When Bi3BrO4 in P4/mmm is calculated with GGA-PBEsol, the incompressibility is 67 GPa.
We ran LDA on CuAuBiSn2 in P3m1 and found that its incompressibility is 77 GPa.
When Cu3Ga in Pm-3m is calculated with r²SCAN, the incompressibility is 149 GPa.
We ran r²SCAN on Ba2SrAlO in P4/mmm and found that its incompressibility is 37 GPa.
When ordered Ta0.5Nb0.5Co2 in P-3m1 is calculated with GGA-PBEsol, the incompressibility is 257 GPa.
We ran MACE-MPA-0 (machine-learned potential) on SiU3 in I4/mmm and found that its incompressibility is 152 GPa. When SiU3 (I4/mcm) is measured, the bulk modulus is 101.8 GPa.
When AlCo4Nb in F-43m is calculated with HSE, the incompressibility is 243 GPa.
We ran GGA-PBEsol on D8m Si3V5 and found that its incompressibility is 208 GPa.
When BaYRe4P4 in P4/mmm (at 3 GPa) is calculated with MACE-MPA-0 (machine-learned potential), the incompressibility is 115 GPa.
When CaK2I4 in C2/m (on the lattice of CaTl2I4) is calculated with PET-MAD-S 1.6 (machine-learned potential), the incompressibility is 12 GPa.
When Hg5MgSeTe5 in P3m1 is calculated with PET-OMat-S (machine-learned potential), the incompressibility is 33 GPa.
We ran PET-OMat-S (machine-learned potential) on CoMoNbTi in Imm2 and found that its incompressibility is 171 GPa.
When Be4FePb in F-43m is calculated with GGA-PBEsol, the incompressibility is 131 GPa.
We ran GGA-PBEsol on CoInSr in Pnma (on the lattice of SrIrIn) and found that its incompressibility is 46 GPa.
We ran PET-OMat-S (machine-learned potential) on Co2CuPt2 in Imm2 and found that its incompressibility is 195 GPa.
When BrF6K in R-3m is calculated with LDA, the incompressibility is 33 GPa.
When Mg2ZrCu in Cmcm is calculated with SevenNet-l3i5 (machine-learned potential), the incompressibility is 67 GPa.
When HfSb2Sr in R-3m is calculated with MACE-MPA-0 (machine-learned potential), the incompressibility is 52 GPa.
We ran GGA-PBEsol on V2Au in C2/m and found that its incompressibility is 191 GPa.
When Pd3Pt3V2 in Fmmm is calculated with r²SCAN, the incompressibility is 215 GPa.
When Nb5Pb in Cmmm is calculated with HSE, the incompressibility is 171 GPa.
When FeS in P-6m2 is calculated with PET-OMat-S (machine-learned potential) (remark: not the ground state), the incompressibility is 114 GPa. In the lab, FeS (troilite) shows a bulk modulus of 82 GPa (single crystal, isothermal, diamond-anvil XRD).
We ran GGA-PBEsol on NaCuSe in P63/mmc and found that its incompressibility is 44 GPa.
We ran PET-MAD-S 1.6 (machine-learned potential) on Lu3Sb2Te in P63/mmc and found that its incompressibility is 66 GPa.